r2SCAN+rVV10 gives ordered Sn0.25Ge0.75 (space group P-4m2, no. 115) a net magnetic moment μ of 0.0 Bohr magnetons per atom.

strained cells' levels (r2SCAN, without spin-orbit coupling) predicts that Mg3In2Se6 (space group R3, no. 146) has an electron deformation potential of 0.3 eV.

DFT (r2SCAN) predicts that Th5Rh2 (space group C2/c, no. 15) has a photon-energy span of the hyperbolic band of 0.00 eV, a chroma in the L*a*b* color space of 5, a L* value of 85.5, an a* of 0.00, a colour coordinate b* of 5 and a plasma energy (minimum over polarisation directions) of 2.57 eV.

r2SCAN+U gives SrV2(AsO4)2F2 (space group P1, no. 1) a modulus of rigidity (G) of 40 GPa and a modulus of elasticity of 99 GPa.

anisotropic Eliashberg theory in r2SCAN predicts that BaMg2 (space group P63/mmc) has an anisotropic Migdal–Eliashberg critical temperature Tc (r²SCAN, SOC-corrected where applicable) of 0.2 K.

Boltzmann equation in r2SCAN predicts that SrB2O4 (space group Pbcn) has an off-diagonal fraction κOD/κL at 300 K (BTE, r2SCAN) of 6.82 %, a ratio of κL in the most conductive direction to that in the least conductive at 300 K (Boltzmann transport, r²SCAN) of 4.44, a r2SCAN phonon thermal conductivity κph in the direction of poorest heat conduction at 300 K of 2.11 W m-1 K-1, an average frequency-normalised phonon linewidth at 300 K (Boltzmann transport, r2SCAN) of 4.03 % and an average lattice thermal conductivity at 300 K from the Boltzmann transport equation with r2SCAN of 4.64 W m-1 K-1.

Experiment gives CsSbSe2 (P21/c) a density of 4.92 g/cm³ (direct density measurement). r2SCAN+rVV10 gives CsSbSe2 (space group P21/c, no. 14) a volumetric mass density of 4.87 g/cm^3, an energy above the lowest-energy combination of other phases of -19 meV per atom and a cohesive energy of 3.09 eV atom⁻¹.

Boltzmann equation in r2SCAN gives InNbO4 (space group P2/c) an off-diagonal fraction κOD/κL at 300 K (BTE, r2SCAN) of 3.95 %, a ratio of κL in the most conductive direction to that in the least conductive at 300 K (Boltzmann transport, r²SCAN) of 1.81, a lowest principal lattice thermal conductivity at 300 K from the phonon Boltzmann equation with r2SCAN force constants of 6.83 W m-1 K-1, an average frequency-normalised phonon linewidth at 300 K (Boltzmann transport, r2SCAN) of 1.73 % and an average κL (r2SCAN, 300 K) of 9.77 W m-1 K-1.

DFT (r2SCAN) gives Ag2ZnSiTe4 (space group I-4, no. 82) an atomic volume of 30 A^3/atom.

r2SCAN, with independent particles predicts that Cu2NiSnO4 (space group P2/m, no. 10) (gap: own, wavelength: 248, period: 100, width: 30, height: 150) has an optical constant n of the film at a wavelength of 248 nm of 1.67 and a film extinction coefficient at 248 nm of 1.20.

G0W0@HSE06 with spin-orbit coupling predicts that Bi2GeTe4 (space group R-3m) (start: HSE06) has a classification margin from one-shot GW of 0.13 eV and a signed inversion gap at the G0W0 level (negative when bands are inverted) of -0.33 eV.

r2SCAN+rVV10 gives the (112) facet of In5Bi3 (space group I4/mcm, no. 140) a specific surface energy of 0.5 J/m2.

r2SCAN+rVV10 gives CoSbS (space group P213, no. 198) a ΔHf of -0.4 eV atom⁻¹.

r2SCAN+rVV10, without spin-orbit coupling, over all directions gives 2H-CdI2 a CBM effective mass of 0.53 m_0.

r2SCAN+U gives PdCr2O6 (space group Pnnm, no. 58) a net magnetic moment μ of 0.0 Bohr magnetons per atom.

a thermal average over PBEsol's bands (fitted to HSE06's, with spin-orbit coupling) gives MoTe2 (space group R3m) a conductivity effective mass of holes from the HSE06 band structure of 1.239 m_0.

r2SCAN with independent particles and HSE06's gap, where absorption reaches 1 per μm gives LuYO2(O2) (space group Cm, no. 8) (gap: HSE06, wavelength: 589, thickness: 500) (remark: by direct transitions alone, 0.26 eV above the indirect gap) a photon energy at which the absorption coefficient reaches 1 μm⁻¹ of 6.02 eV.

DFT (r2SCAN) predicts that the (001) facet of Li2CdTiO4 (space group I-42m, no. 121) (remark: may be polar) has a specific surface energy of 2.1 J/m2.

phonons alone in r2SCAN, at 300 K predicts that Ni2PtB (space group Cmcm, no. 63) has an electron MFP at 300 K from r²SCAN of 8.7 nm.

DFT (r2SCAN) predicts that Sc2WO6 (space group P321) has a net magnetic moment μ of 0.0 Bohr magnetons per atom.

anisotropic Eliashberg theory in r2SCAN predicts that YCBr (space group C2/m, no. 12) has an anisotropic Migdal–Eliashberg critical temperature Tc (r²SCAN, SOC-corrected where applicable) of 6.4 K.

Boltzmann equation in r2SCAN predicts that skutterudite Sn3Ir2S3 (space group R-3, no. 148) has an off-diagonal fraction κOD/κL at 300 K (BTE, r2SCAN) of 1.76 %, a ratio of κL in the most conductive direction to that in the least conductive at 300 K (Boltzmann transport, r²SCAN) of 1.20, a lowest principal lattice thermal conductivity at 300 K from the phonon Boltzmann equation with r2SCAN force constants of 9.32 W m-1 K-1, an average frequency-normalised phonon linewidth at 300 K (Boltzmann transport, r2SCAN) of 0.64 % and an average κL (r2SCAN, 300 K) of 9.95 W m-1 K-1.

DFT (r2SCAN) gives the (10-13) facet of BaSr2O3 (space group P-3m1, no. 164) a specific surface energy of 0.7 J/m2.

r2SCAN+rVV10 gives the (10-10) facet of Sc6FeAs2 (space group P-62m, no. 189) a specific surface energy of 1.2 J/m2.

r2SCAN, for the best-conducting or the mean polarisation gives Pd5Al3 (space group Pbam) (remark: above a zero of ε1 at 4.09 eV that is too damped to count) an Epl of the lowest plasmon mode (best-conducting or average polarization) of 17.97 eV.

DFT (r2SCAN) predicts that ordered Mg0.8Cd0.2Se (space group R3m, no. 160) has a net magnetic moment μ of 0.0 Bohr magnetons per atom.

hybrid DFT (HSE06) predicts that Ag2InAlO4 (space group P-3m1, no. 164) has a theoretical Eg of 2.0 eV.

DFT (r2SCAN) predicts that BeGaAlTe4 (space group I-4, no. 82) has an atomic volume of 29 A^3/atom.

DFT (r2SCAN) predicts that Cr2SiO5 (space group I41/amd, no. 141) (temperature: 300) has a Γ_4ph/Γ_total of heat-carrying phonons at 300 K (r2SCAN, BTE) of 6.2 % and a mean free path above which phonons carry half of the heat at 300 K (Boltzmann transport, r²SCAN) of 71.6 nm.

r2SCAN+rVV10 predicts that Sc2CO (space group R-3m) has a volumetric mass density of 4.12 g/cm^3, an energy above the lowest-energy combination of other phases of 22 meV per atom, a cohesive energy of 6.92 eV atom⁻¹ and a DOS at the Fermi level of 0.03 per eV per atom.

DFT (r2SCAN) predicts that the (11-20) facet of MnCo5Al4 (space group R-3m, no. 166) has a workfunction of 4.8 eV.

As measured, Ca2V2O7 (P-1) has a band gap of 2.67 eV (powder, UV-visible absorption edge). hybrid DFT (HSE06) gives Ca2V2O7 (space group P-1, no. 2) a theoretical direct gap Eg^dir of 4.71 eV, a volumetric mass density of 3.34 g/cm^3 and an energy above the lowest-energy combination of other phases of -38 meV per atom.